At the r2SCAN+rVV10 level, Sr2CaZnN [P4/mmm] shows a Bader volume averaged over Sr sites of 21.7 Å³, a Bader volume averaged over Ca sites of 16.5 Å³, a Bader volume averaged over Zn sites of 50.8 Å³ and a Bader volume averaged over N sites of 21.7 Å³.

According to HSE, sodium wolframate [Fd-3m] has a calculated Eg^dir of 6.76 eV, a calculated band gap in the presence of spin-orbit coupling of 6.75 eV and a calculated min. direct gap (incl. SOC) of 6.75 eV.

According to r²SCAN, SrRh3Si2 [Imma] has a heat of formation of -1.0 eV atom⁻¹.

According to r²SCAN, Bi6HfO8(PO4)2 [C2] has a convex hull distance ΔE_hull of 0.0 meV/atom, a cohesive energy of the solid of 4.89 eV atom⁻¹, a volumetric mass density of 8.15 g/cm^3 and a formation enthalpy with spin-orbit coupling of -1.885 eV atom⁻¹.

At the r²SCAN level, La2MgGaN [P4/mmm] shows a NN Mg–N separation of 2.16 Å, a NN La–N separation of 2.57 Å and a NN La–Ga separation of 3.36 Å.

According to r2SCAN shifted to the HSE06 gap, lithium silicofluoride [P321] has a lowest photon energy with direct absorption coefficient α_dir ≥ 1 μm⁻¹ of 11.35 eV, a calculated absorption onset energy minus bandgap of 0.33 eV, a lowest photon energy with direct absorption coefficient α_dir ≥ 10 μm⁻¹ of 11.74 eV, an α_direct at λ = 589 nm of 0.00 per μm and a photovoltaic efficiency limit of a 0.5 μm film from direct optical transitions of 0.0 %.

At the r²SCAN level, CuAuF4 [P-1] shows a Cu 3d electron count per atom (filled states) of 9.1, a band center ε_3d − E_VBM of occupied Cu states of -1.84 eV, an Au 5d electron count per atom (filled states) of 9.1, a band center ε_5d − E_VBM of occupied Au states of -2.67 eV, a F 2p electron count per atom (filled states) of 5.6 and a band center ε_2p − E_VBM of occupied F states of -4.19 eV.

According to r²SCAN, SrCaAg4In2 [R-3m] has a NN Ag–In separation of 2.86 Å, a NN Ca–Ag separation of 2.93 Å and a NN Sr–Ag separation of 3.21 Å.

According to r²SCAN, Pd4Cu3Zn2 [P-3m1] has a Bader volume averaged over Pd sites of 16.0 Å³, a Bader volume averaged over Cu sites of 11.5 Å³ and a Bader volume averaged over Zn sites of 10.9 Å³.

At the r²SCAN level, Rb2GeF6 [P63mc] shows a volume of 16 Å³/atom. As measured, Rb2GeF6 (P63mc) has a volume of 16.35 Å³/atom (diffraction).

At the r²SCAN level, the Mössbauer hyperfine parameters of 119Sn in AuZn2Sn [Cm] shows a δ(Sn) relative to CaSnO3 or SnO2 of 2.36 mm/s, a QS(Sn) of -0.97 mm/s, a Vzz(Sn) of 10.4 ×10²¹ V/m² and a Sn quadrupolar asymmetry parameter ηQ of 0.88.

At the r2SCAN shifted to the HSE06 gap level, NH4CsCl2 [I4_1/amd] shows a n∞ of 1.55, a high-frequency dielectric constant of 2.41, a refractive index at a wavelength of 589 nm of 1.57, a long-wavelength refractive-index anisotropy of 0.016, a birefringence at 589 nm of 0.017 and a reciprocal dispersive power of 46.

At the r2SCAN+rVV10 level, SrMgSnBr6 [P4_2nm] shows a volume of 33 Å³/atom.

According to r²SCAN, Pd4PtCu4 [I4/mmm] has an incompressibility of 182 GPa.

At the r2SCAN+rVV10 level, Tl9SmTe6 [I4/m] shows an electron effective mass mn* (density of states) of 0.37 m0, a 300 K effective density of conduction-band states NC of 5.7e+18 cm^-3, an energy distance from the lowest conduction band to the next of 0.46 eV, a valence-band hole effective mass of 0.35 m0, a hole DOS effective mass of 0.35 m0 and a valence band effective density of states Nv at 300 K of 5.1e+18 cm^-3.

According to r²SCAN, Ca2VPt3Si4 [P-4m2] has a highest spin moment in any atom-centred sphere of 1.86 μ_B.